Calculated properties

According to PET-OMat-S (machine-learned potential), Ti2Cu3 (I4/mmm, No. 139) (+0.75% shear deformation between [001] and [100]) has a ΔE vs. the undeformed cell of 0.183 meV atom⁻¹ and a shearing stress (τ) of 0.558 GPa. At the hybrid DFT (HSE06) level, CuGaSi2O6 (R3, No. 146) (remark: doubtful) shows a mh* (harmonic average over directions) of 4.142 mₑ. According to DFT-PBEsol, V2Fe (P-3m1) (on the lattice of V2Ru) has a DOS within ~0.2 eV of EF of 1.212 states/eV per atom, a Fermi-surface average of vF of 2.618 10⁵ m/s, a DOS spin polarization near EF of 12.85 % and a maximum spin magnetic moment on a single atom of 0.279 μ_B. At the M06-2X level, MgGeAs2 (I-42d, No. 122) shows a strong-absorption onset (α = 10 μm⁻¹) of 4.461 eV, a reflectance at 589 nm of 21.09 %, a refractive index at 589 nm of 2.698, an imaginary refractive index (589 nm) of 0.000, a refractive index at 193 nm of 3.304 and an imaginary refractive index (193 nm) of 1.858. According to r2SCAN0, C14H8O2 (P2_1/c, No. 14) (external pressure of 1 GPa) has a calculated minimum direct band gap of 4.273 eV. At the DFT (r2SCAN) level, TaVPd (P4mm, No. 99) (external pressure of 4.5 GPa) shows a volume of 15.1 A^3/atom. At the DFT (LDA) level, SnPt2MoTe8 (P2/m) shows a DOS within ~0.4 eV of EF of 0.583 states/eV per atom. At the DFT-PBEsol level, cubic PbTiO3 (Pm-3m) shows a strong-absorption onset (α = 10 μm⁻¹) of 2.629 eV, a reflectance at 589 nm of 29.72 %, a refractive index at 589 nm of 3.397, an imaginary refractive index (589 nm) of 0.026, a refractive index at 193 nm of 2.508 and an imaginary refractive index (193 nm) of 2.243. When PbTiO3 (tetragonal, P4mm) is measured, the refractive index is 2.75 (at 589 nm). According to HSEsol+SOC, Lu2AlSi2 (Immm, No. 71) has a calculated band-gap energy of 0.00 eV. At the DFT (r2SCAN) level, NiCu2Sn4 (R-3m) shows a heat of formation of -0.01 eV per atom. According to PBEsol+DMFT, Pt4Mn3Fe (I4/mmm, No. 139) (constrained to the Ni4Mn3Fe lattice) has a largest long-lived d-shell local moment in the paramagnetic state of 2.912 μ_B and a largest equal-time local magnetic moment of any d shell of 3.219 μ_B. According to DFT (LDA), Ir3Co4 (R3m) has a DOS within ~0.2 eV of EF of 1.272 states/eV per atom, a DOS spin polarization near EF of -22.98 % and a maximum spin magnetic moment on a single atom of 1.632 μ_B. At the DFT (r2SCAN) level, Pd2As (Cmc2_1, No. 36) ((001)-plane biaxial strain: -1.2%) shows a volume of 15.5 A^3/atom. Measurements on unstrained Pd2As (Cmc21) find a volume of 14.98 Å³/atom (diffraction). According to MACE-MPA-0 (machine-learned potential), ScNb3Co8 (R3m, No. 160) has an elastic stiffness coefficient c44 of 60.13 GPa, a νH of 0.351, a longitudinal acoustic velocity (polycrystalline average) of 5.750 km s⁻¹, a transverse elastic wave velocity in the polycrystal of 2.752 km s⁻¹ and a Debye temperature derived from elastic moduli of 391.9 K. According to vdW-DF, NbSnS3Se (P3m1) (on the lattice of NbPtS3Se) has a DOS within ~0.2 eV of EF of 0.367 states/eV per atom. According to SCAN0, hexagonal GeSb4Te7 (P-3m1, No. 164) (+1.5% shear deformation between [0001] and [1-100]) has a calculated band-gap energy of 1.08 eV. Experimentally, GeSb4Te7 (amorphous) has an optical gap of 0.5 eV (film, optical transmission). According to EAM (force field), TaCu2Al5 (I4/mmm) (at 6 GPa) has a volume of 14.7 A^3/atom. At the EAM (force field) level, Pt4CoNi (P4/nmm, No. 129) shows a volume of 13.5 A^3/atom. According to EAM (force field), Au4AgCuAl2 (R-3m, No. 166) (+2.25% shear deformation between [11-20] and [1-100]) has a ΔE vs. the undeformed cell of 0.647 meV atom⁻¹ and a shearing stress (τ) of 0.559 GPa. At the HSE06+D3 level, C6H10N4O (P-1) (at 0.5 GPa) shows a lattice parameter a of 7.027 angstrom, a lattice parameter b of 8.045 angstrom, a unit-cell edge length c of 8.331 angstrom, a theoretical density of 1.278 g/cm3, a mean nearest-neighbor separation of 1.116 angstrom and a minimum first-shell distance around N of 1.012 angstrom. According to DFT-PBEsol, CsCl3 (R-3m, No. 166) has a lowest Γ-point phonon frequency excluding acoustic modes (imaginary reported as negative) of 37.22 cm-1, an ε∞ (isotropic average) of 2.421, a directionally averaged long-wavelength refractive index of 1.556 and a refractive index difference ne − no of 0.452. According to DFT (r2SCAN), Lu6Se5 (C2/m, No. 12) ((001)-plane biaxial strain: -0.8%) has a DOS within ~0.4 eV of EF of 0.519 states/eV per atom, a ΔE vs. the undeformed cell of 1.180 meV atom⁻¹ and a mean biaxial stress (tension positive) of -0.924 GPa. According to PET-OMat-S (machine-learned potential), YZr4O10 (I4/m, No. 87) has a volume of 11.6 A^3/atom. According to hybrid DFT (HSE06), Mg3N2 (R-3c) has a calculated band-gap energy of 2.35 eV. As measured, Mg3N2 (Ia-3) has a band gap of 2.8 eV. At the DFT-PBEsol level, Pb2ScBiO6 (R-3) (remark: doubtful) shows a mh* (harmonic average over directions) of 1.453 mₑ. At the RPA@r2SCAN level, Ti2Mo5 (C2/m, No. 12) shows a heat of formation of -0.11 eV per atom. According to vdW-DF3-opt2, NiTaNb2W4 (C2/m, No. 12) ((001)-plane biaxial strain: -3%) has a DOS within ~0.2 eV of EF of 0.769 states/eV per atom. At the DFT (r2SCAN) level, Cr3AgSe8 (C2/m, No. 12) (spin-unpolarized) shows a calculated band-gap energy of 0.00 eV. At the PET-OMat-S (machine-learned potential) level, FeCo4Ni (P6/mmm, No. 191) shows a bulk modulus K of 183 GPa. At the DFT-PBEsol level, Zn3STe2 (P3m1) (+1% uniaxial strain along [1-100], other dimensions held) shows a ΔE vs. the undeformed cell of 0.540 meV atom⁻¹ and a tension-positive uniaxial stress of 0.871 GPa. According to PET-OMat-S (machine-learned potential), ZrPtGe (Pnma, No. 62) ((001)-plane biaxial strain: -1%) has a ΔE vs. the undeformed cell of 3.201 meV atom⁻¹ and a mean biaxial stress (tension positive) of -2.996 GPa. According to DFT (r2SCAN), Zr3TiSe8 (Cmmm) has a volume of 25.8 A^3/atom.